First-principles data

We ran PBE on TiVGeSi₃ [C2, no. 5] (uniaxial strain ε = -1.2% along [100]) and found that its DOS near EF (about ±0.2 eV) is 0.360 states/eV per atom, its energy difference ΔE with respect to the unstrained lattice is 2.010 meV per atom and its uniaxial stress (tension positive) is -3.642 GPa.
We ran PBE on AuCuIn [Cmcm] and found that its DOS near EF (about ±0.2 eV) is 0.277 states/eV per atom.
We ran PBE on Li2CuGe [F-43m] and found that its DOS near EF (about ±0.2 eV) is 0.266 states/eV per atom, its average electron speed at the Fermi level is 9.185 10⁵ m/s, its direction-averaged Drude plasma frequency is 6.738 eV and its orientationally averaged ρλ figure of merit is 10.24 10⁻¹⁶ Ω m².
When La2In [P63/mmc] (+2% biaxial strain in the (0001) plane) is calculated with PBE, the DOS near EF (about ±0.2 eV) is 1.650 states/eV per atom.
When LaCu₂ [P6/mmm, no. 191] is calculated with PBEsol, the DOS near EF (about ±0.2 eV) is 0.613 states/eV per atom and the average electron speed at the Fermi level is 5.371 10⁵ m/s.
When V₂PtNiSi₄ [Pm, no. 6] is calculated with LDA, the DOS near EF (about ±0.2 eV) is 0.469 states/eV per atom.
When ReSeTe [P6₃mc, no. 186] is calculated with PBEsol, the DOS near EF (about ±0.2 eV) is 0.804 states/eV per atom.
When HfNiSi₂ [Pmn2₁, no. 31] ((001) in-plane biaxial strain of +0.5%) is calculated with PBE, the DOS near EF (about ±0.2 eV) is 0.293 states/eV per atom.
When orthorhombic SrCuO₂ is calculated with r2SCAN, the DOS near EF (about ±0.2 eV) is 0.173 states/eV per atom.
When NbMoC₂ [Pmm2, no. 25] (+1% biaxial strain in (001), no Poisson relaxation) is calculated with PBEsol+SOC, the DOS near EF (about ±0.2 eV) is 0.652 states/eV per atom and the average electron speed at the Fermi level is 3.511 10⁵ m/s.
We ran optB86b-vdW on ThPt₅ [P6/mmm, no. 191] (cell parameters taken from ThCo₅) (remark: doubtful) and found that its DOS near EF (about ±0.2 eV) is 0.492 states/eV per atom.
We ran PBEsol on MoCo₂ [Fd-3m, no. 227] and found that its DOS near EF (about ±0.2 eV) is 1.645 states/eV per atom, its spin polarization P close to the Fermi level is -28.98 % and its largest local magnetic moment (spin contribution) is 0.722 μB.
When InGa₃N₃Sb [P3m1, no. 156] ((0001) in-plane biaxial strain of -2%) is calculated with rev-vdW-DF2, the DOS near EF (about ±0.2 eV) is 0.136 states/eV per atom, the energy difference ΔE with respect to the unstrained lattice is 12.31 meV per atom and the half-trace of the in-plane stress tensor (compression negative) is -6.296 GPa.
When LaIr₃Si₂ [P6/mmm, no. 191] (cell parameters taken from LaIr₃Ge₂) is calculated with PBE, the DOS near EF (about ±0.2 eV) is 0.371 states/eV per atom.
We ran r2SCAN on beta-tin Ge [I41/amd] and found that its DOS near EF (about ±0.2 eV) is 0.368 states/eV per atom and its average electron speed at the Fermi level is 14.07 10⁵ m/s.
When a sheet of TaMoTe4 (+2% biaxial strain in its plane) is calculated with PBEsol, the DOS near EF (about ±0.2 eV) is 0.760 states/eV per atom.
When AuMn₂TiO₄ [Pmmm, no. 47] is calculated with LDA, the DOS near EF (about ±0.2 eV) is 0.225 states/eV per atom, the spin polarization P close to the Fermi level is -60.88 % and the largest local magnetic moment (spin contribution) is 3.866 μB.
When Hf₂SC MAX phase is calculated with LDA, the DOS near EF (about ±0.2 eV) is 0.172 states/eV per atom.
When Li₃Pb [Fm-3m, no. 225] is calculated with r2SCAN+D3(BJ), the DOS near EF (about ±0.2 eV) is 0.302 states/eV per atom, the average electron speed at the Fermi level is 8.771 10⁵ m/s, the Hill-averaged shear modulus GH is 20.12 GPa, the VRH-averaged elastic modulus E is 49.03 GPa, the elastic tensor component C11 is 39.63 GPa and the elastic tensor component C12 is 23.79 GPa.
We ran PBE on MgAuP [P-62m] and found that its DOS near EF (about ±0.2 eV) is 0.155 states/eV per atom.
We ran PBE on NbSeF₂ [P4/mmm, no. 123] and found that its DOS near EF (about ±0.2 eV) is 0.525 states/eV per atom, its average electron speed at the Fermi level is 4.670 10⁵ m/s, its Hill-averaged shear modulus GH is 39.66 GPa, its VRH-averaged elastic modulus E is 103.9 GPa, its elastic tensor component C11 is 218.9 GPa and its elastic tensor component C12 is 15.85 GPa.
We ran revPBE on ScInAl₂As₄ [P4/mmm, no. 123] and found that its DOS near EF (about ±0.2 eV) is 0.310 states/eV per atom.
When diiron phosphide (Fe₂P) [Fm-3m, no. 225] is calculated with PBEsol, the DOS near EF (about ±0.2 eV) is 1.081 states/eV per atom, the average electron speed at the Fermi level is 3.400 10⁵ m/s, the spin polarization P close to the Fermi level is -59.76 %, the largest local magnetic moment (spin contribution) is 1.007 μB, the direction-averaged Drude plasma frequency is 5.989 eV and the orientationally averaged ρλ figure of merit is 6.107 10⁻¹⁶ Ω m². In the lab, Fe2P (P-62m) shows an ordered moment of 0.92 μB (single crystal, for Fe, 77 K, polarized neutron diffraction at liquid-nitrogen temperature).
We ran r2SCAN on ZrSnSe₄ [Cmmm, no. 65] and found that its DOS near EF (about ±0.2 eV) is 0.145 states/eV per atom.
We ran LDA on Sn₅Ge₄Si [Cm, no. 8] (uniaxial strain ε = +3% along [010]) and found that its DOS near EF (about ±0.2 eV) is 0.090 states/eV per atom, its energy difference ΔE with respect to the unstrained lattice is 6.664 meV per atom and its uniaxial stress (tension positive) is 2.564 GPa.
When Ge₃C [R3m, no. 160] is calculated with GFN1-xTB (tight binding), the DOS near EF (about ±0.2 eV) is 0.126 states/eV per atom, the Hill-averaged shear modulus GH is 28.31 GPa, the VRH-averaged elastic modulus E is 77.14 GPa, the elastic tensor component C11 is 117.2 GPa, the elastic tensor component C12 is 87.95 GPa and the elastic tensor component C13 is 60.28 GPa.
We ran LAK on MoPtS₄ [P-6m2, no. 187] and found that its DOS near EF (about ±0.2 eV) is 0.477 states/eV per atom.
We ran LDA (VWN) on WRe2 [Fmmm] and found that its DOS near EF (about ±0.2 eV) is 0.915 states/eV per atom and its average electron speed at the Fermi level is 6.743 10⁵ m/s.
When PdAuBi₈ [C222, no. 21] (uniaxial strain ε = -0.75% along [010]) is calculated with PBEsol, the DOS near EF (about ±0.2 eV) is 0.570 states/eV per atom, the energy difference ΔE with respect to the unstrained lattice is 0.331 meV per atom and the uniaxial stress (tension positive) is -0.418 GPa.
When Si₂Sb₂O [I4/mmm, no. 139] is calculated with PBE, the DOS near EF (about ±0.2 eV) is 0.339 states/eV per atom.
When CdLaPd [P-62m] is calculated with r2SCAN, the DOS near EF (about ±0.2 eV) is 0.644 states/eV per atom.
We ran PBEsol on Bi₄P [I4/mmm, no. 139] (remark: doubtful: the k-mesh, or the interpolation on it, may be too coarse) and found that its DOS near EF (about ±0.2 eV) is 0.591 states/eV per atom.